{"formula": "H6 Mg1 Sr2", "sg": "P-3m1", "case": "-1% uniaxial strain along [11-20]", "xc": "GGA-PBEsol", "volume [Å³/atom]": 12}
{"formula": "Ag1 I6 Na1", "sg": "P-1", "xc": "PET-OMAD-S (machine-learned potential)", "volume [Å³/atom]": 41}
{"formula": "Mg1 Mn1 Se2", "sg": "P4/mmm", "case": "at 10 GPa", "xc": "HSE", "remark": "not the ground state", "volume [Å³/atom]": 18}
{"formula": "As2 Ba5 O1 Se1", "sg": "P4/mmm", "xc": "MACE-MPA-0 (machine-learned potential)", "volume [Å³/atom]": 35}
{"formula": "Pd1 Si1 Ti1", "sg": "Pnma", "xc": "MACE-MPA-0 (machine-learned potential)", "volume [Å³/atom]": 15}
{"formula": "Ni3 Sn1", "sg": "Pmmn", "xc": "GGA-PBEsol", "volume [Å³/atom]": 12, "experiment": "Ni3 Sn1 (Fm-3m): volume 13.37 Å³/atom (diffraction)"}
{"formula": "Mo4 Nb5", "sg": "P-3m1", "xc": "AM05", "volume [Å³/atom]": 16}
{"formula": "Ag1 Al1", "sg": "P213", "xc": "PET-OMAD-S (machine-learned potential)", "volume [Å³/atom]": 16, "experiment": "Ag1 Al1 (R-3m): volume 17.18 Å³/atom (diffraction)"}